Na4BaSb2 (R-3m) was studied in PBEsol, where its electron band mass equals 0.10 mₑ.
Sc3Pd2Ni (P4/mmm) (-3% uniaxial strain along [110]) was studied in OFR2, where its V/N equals 17 A^3/atom.
Within HSE06, tetragonal Hf2RhCu3 (P4mm, #99) is found to have a calculated bandgap of 0.0 eV.
Within PET-OMat-S (machine-learned potential), Fe4Al3Ge (P4/mmm) is found to have a stiffness matrix element C44 of 113.1 GPa, a VRH Poisson's ratio of 0.279, a longitudinal wave velocity of the polycrystalline aggregate of 6.534 km/s, a transverse acoustic velocity vT in polycrystalline form of 3.617 km/s and a ΘD (elastic) of 525.9 K.
monoclinic Ni2CuAl5 (Pm, #6) was studied in MACE-MPA-0 (machine-learned potential), where its bulk modulus B equals 123 GPa.
Within AK13, tetragonal Hf2ZrPbO8 (I-4, #82) is found to have an electron band mass of 1.06 mₑ.
monoclinic CaPbTeBr2 (P2/m, #10) was studied in optB88-vdW, where its electron band mass equals 0.34 mₑ.
Within LDA, monoclinic SrZnB2O5 (C2, #5) (remark: doubtful) is found to have a hole effective mass (harmonic mean over directions) of 2.529 mₑ.
Within PBEsol, Mn2AlB2 MAB phase (+1% isotropic strain within the (001) plane) is found to have a V/N of 9 A^3/atom. Measurements on unstrained Mn2AlB2 (Cmmm) find a volume of 9.35 Å³/atom (diffraction).
Within HSE06, orthorhombic Al4CO4 (Cmc21, #36) (+1.5% [001] uniaxial strain) is found to have a lowest zone-centre optic mode frequency (negative when imaginary) of 159.4 cm⁻¹.
Within rVV10, TiVI6 (P-31m) (remark: not the ground state) is found to have a V/N of 35 A^3/atom.
Zn2Mg2SeTe3 (R3m) (-2% uniaxial strain along [11-20]) was studied in HSE06, where its V/N equals 29 A^3/atom.
rhombohedral ordered MgSe0.25Te0.75 (R3m, #160) (-0.8% isotropic strain within the (0001) plane) was studied in evGW0@r2SCAN, where its calculated bandgap equals 3.6 eV.
Within vdW-DF3-opt2, orthorhombic Ca2Ag3Au3Ga4 (Imm2, #44) is found to have a formation energy of -0.4 eV per atom.
Within SOGGA, orthorhombic Ba3MgO4 (Cmmm, #65) is found to have an electron band mass of 0.55 mₑ.
Within r2SCAN+D3(BJ), monoclinic Be2Si2P3Sb (C2, #5) (remark: doubtful: it includes the strain energy of another functional's geometry) is found to have a formation energy of -0.3 eV per atom.
Within PBEsol, tetragonal Fe4Co5 (I4/mmm, #139) is found to have a bulk modulus B of 208 GPa.
Within r2SCAN, tetragonal Y3Rh2Ag (P4/mmm, #123) (-0.75% isotropic strain within the (001) plane) (remark: doubtful) is found to have an average DOS within approximately ±0.2 eV of the Fermi level of 0.708 states/eV per atom.
hexagonal ordered Mo0.5W0.5Se2 (P-6m2, #187) was studied in HSE06+D3(BJ), where its calculated bandgap equals 1.2 eV. As measured, Mo0.5W0.5Se2 (monolayer, P63/mmc) has an optical gap of 1.57 eV (monolayer, 300 K, photoluminescence).
trigonal Ca3Au2 (P-3m1, #164) was studied in LDA, where its formation energy equals -0.7 eV per atom.
cubic LiScAuAl (F-43m, #216) was studied in MS2, where its electron band mass equals 0.73 mₑ.
Within PBEsol, tetragonal TiCo3Ga4 (P4/mmm, #123) (remark: without LO-TO splitting) is found to have a maximum zone-center phonon frequency (no LO-TO splitting) of 262 cm⁻¹.
Within HSE06+D3(BJ), trigonal Bi4S4I3Cl (P3m1, #156) is found to have a stiffness matrix element C44 of 10.53 GPa, a highest Gamma-point phonon wavenumber of the calculated cell of 258.5 cm⁻¹, a ΔE_mix vs. P3m1 BiSCl and P3m1 BiSI of 6.549 meV/atom and a VRH Poisson's ratio of 0.274.
Within PET-MAD-S 1.6 (machine-learned potential), trigonal CsAg3Se2 (P-3m1, #164) (remark: doubtful: it relaxed to a cell whose proportions differ from the given one's by over 8%) is found to have a bulk modulus B of 12 GPa.